crystal & symmetry & case & functional & remark & result & observed \\
\hline
IrAuF$_6$ & No. 148 & - & LC-ωPBE & - & maximum atom-resolved spin moment 1.449 Bohr magnetons & - \\
TlMnF$_3$ & No. 221 & +1% uniaxial strain along [001] & HSE06 & - & maximum atom-resolved spin moment 4.620 Bohr magnetons & unstrained TlMnF3 (Pm-3m): ordered moment = 4.9 μB (for Mn, neutron powder diffraction) \\
KRuO$_3$ & No. 14 & +0.5% biaxial strain in the (001) plane & PBEsol & doubtful: the cell isn't fully relaxed & maximum atom-resolved spin moment 0.109 Bohr magnetons; strain energy -0.230 meV atom⁻¹; average in-plane stress (tensile positive) 0.546 GPa & - \\
RbCrVCl$_6$ & No. 163 & +0.5% biaxial strain in the (0001) plane & PBEsol & - & maximum atom-resolved spin moment 2.929 Bohr magnetons; strain energy 0.230 meV atom⁻¹; average in-plane stress (tensile positive) 0.273 GPa & - \\
NiPtO$_3$ & No. 148 & - & PBEsol & - & maximum atom-resolved spin moment 1.385 Bohr magnetons & - \\
Mg$_2$MnCdSeTe$_3$ & No. 6 & on the lattice of Mg2CdHgSeTe3 & r²SCANh & - & maximum atom-resolved spin moment 4.498 Bohr magnetons & - \\
BaPbUCoO6 & I-4m2 & - & r²SCAN & - & maximum atom-resolved spin moment 2.508 Bohr magnetons & - \\
CaBi3Fe3TiO12 & R3 & on the lattice of SrBi3Fe3TiO12 & BEEF-vdW & - & maximum atom-resolved spin moment 3.986 Bohr magnetons & - \\
PbMnZnF$_6$ & No. 149 & - & LDA+U & - & maximum atom-resolved spin moment 4.661 Bohr magnetons & - \\
Sn2MnTe4 & C2/m & spins up-up-down & HSE06 & - & maximum atom-resolved spin moment 4.207 Bohr magnetons & - \\
NiWO$_4$ & No. 13 & +1.5% uniaxial strain along [010] & mBEEF & - & maximum atom-resolved spin moment 1.684 Bohr magnetons & NiWO4 (P2/c): ordered moment = 2.25 μB (for Ni, by neutron diffraction, on a single crystal) \\
cubic perovskite TlNiF3 & Pm-3m & +2% biaxial strain in the (110) plane & Hartree-Fock & - & maximum atom-resolved spin moment 1.920 Bohr magnetons & - \\